First-principles data

At the GGA-PBEsol level, sodium lutetium sulfide (NaLuS2) [R-3m] shows a theoretical band gap of 2.1 eV.
According to WC, GeSi13 [Cm] ((001)-plane biaxial strain: -4.5%) has a theoretical band gap of 0.0 eV.
According to PBE+D3, LiAgClBr [P4/mmm] ((100)-plane biaxial strain: -1.2%) has an energy relative to the unstrained cell of 1.139 meV/atom and a mean in-plane stress, positive in tension of -0.725 GPa.
According to GGA-PBEsol, LuYAl2O6 [R32] has a theoretical smallest direct gap of 5.283 eV.
Experiment gives CdSe (P63mc) a bulk modulus of 53 GPa (wurtzite). At the GGA-PBEsol level, cadmoselite (cadmium(II) selenide) shows a bulk modulus of 53 GPa.
At the r²SCAN level, ordered W0.5Mo1.5N [C2/m] ((010)-plane biaxial strain: +1%) shows a longest distance from N to its first shell of neighbours of 2.152 Å and a strain normal to the (010) plane of -0.593 %.
According to GGA-PBE, ordered W0.5Mo0.5N [P3m1] (P3m1 atomic arrangement with 6% mixed pairs) has a volume of 10 Å³/atom.
At the SevenNet-l3i5 (machine-learned potential) level, CuIrNiAl [R3m] shows a lowest optical phonon at the zone centre (negative if imaginary) of 80.66 cm⁻¹.
Experiment gives unstrained Fe0.25Co0.25Ni0.25Pd0.25 (alloy, Fm-3m) a saturation moment per atom of 1.478 μB (magnetization isotherm at 50 K). According to GGA-PBE, FeCoPdNi [Pmmm] (uniaxial [100] strain of -2%) has a net magnetic moment of 1.4 μB/atom.
At the GFN1-xTB (tight binding) level, ordered Sn0.2Si0.8C [R3m] shows a volume of 12 Å³/atom.
At the GGA-PBE level, ordered Ta0.5Nb0.5Sb [Imm2] shows a formation energy of 0.0 eV/atom.
According to GGA-PBE, Ni2Cr3CGe3 [P6_3/mcm] has a net magnetic moment of 0.2 μB/atom.
According to PET-OMat-S (machine-learned potential), CoPt2Si6 [P-3m1] has an elastic constant C44 of 22.65 GPa, a Poisson's ratio (Hill average) of 0.397, a longitudinal speed of sound in a polycrystal of 5.073 km/s, a transverse speed of sound in a polycrystal of 2.094 km/s and an elastic Debye temperature of 285.5 K.
According to GGA-PBE, La2ScYO6 [P4/mmm] has a mean electron effective mass of 0.91 m_e.
According to GGA-PBE, a two-dimensional crystal of HfZrTaS6 (+1.5% in-plane biaxial strain) has a density of states within about 0.2 eV of the Fermi level of 0.363 states/eV per atom, an energy relative to the unstrained cell of 4.737 meV/atom and a mean in-plane stress, positive in tension of 1.381 N/m.
At the PBE+D3(BJ) level, W3MoS2Se6 [Pm] (+4.5% uniaxial strain along [010]) shows a hole mass (harmonic mean over directions) of 0.729 m_e, an energy relative to the unstrained cell of 20.62 meV/atom and a uniaxial stress, positive in tension of 7.401 GPa.
According to rSCAN, AlBP2 [Pmn2_1] (remark: doubtful: it includes the strain energy of another functional's geometry) has an energy relative to the P3m1 order of -70.56 meV/atom.
At the LDA level, IrCoAl2 [Fm-3m] (+2% uniaxial strain along [111]) shows a density of states within about 0.2 eV of the Fermi level of 0.403 states/eV per atom and a mean Fermi velocity of 3.574 10⁵ m/s.
According to GGA-PBEsol, In2SiS [R3m] has a density of states within about 0.2 eV of the Fermi level of 0.184 states/eV per atom and a mean Fermi velocity of 3.800 10⁵ m/s.
At the r²SCAN level, AlBNP [Cm] (ε = +1% along [001], all other strain components zero) shows a mean distance to the nearest neighbour of 1.801 Å, a shortest distance from B to its first shell of neighbours of 1.584 Å and a longest distance from B to its first shell of neighbours of 1.983 Å.
At the MACE-MPA-0 (machine-learned potential) level, Cu2FeH6 [Fm-3m] shows a volume of 6 Å³/atom.
When Mg0.5Zn0.5O (alloy, P63mc) is measured, the band gap is 4.5 eV (film). According to GGA-PBEsol, ordered Mg0.5Zn0.5O [R-3m] (uniaxial [11-20] strain of -1.5%) has a theoretical smallest direct gap of 2.168 eV.
At the MACE-MPA-0 (machine-learned potential) level, Hf2ZrNb2N5 [R-3m] shows a volume of 11 Å³/atom.
Experimentally, Rh (Fm-3m) has a shear modulus of 150 GPa (fcc), a Young's modulus of 373 GPa (fcc), a C11 of 413 GPa (fcc, 300 K), a C12 of 194 GPa (single crystal), a C44 of 184 GPa (fcc, 300 K) and a Poisson's ratio of 0.26 (fcc, 293 K). At the SevenNet-0 (machine-learned potential) level, Rh [Fm-3m] shows a shear modulus (Hill average) of 62.71 GPa, a Young's modulus (Hill average) of 173.8 GPa, an elastic constant C11 of 300.7 GPa, an elastic constant C12 of 228.9 GPa, an elastic constant C44 of 91.04 GPa and a Poisson's ratio (Hill average) of 0.386.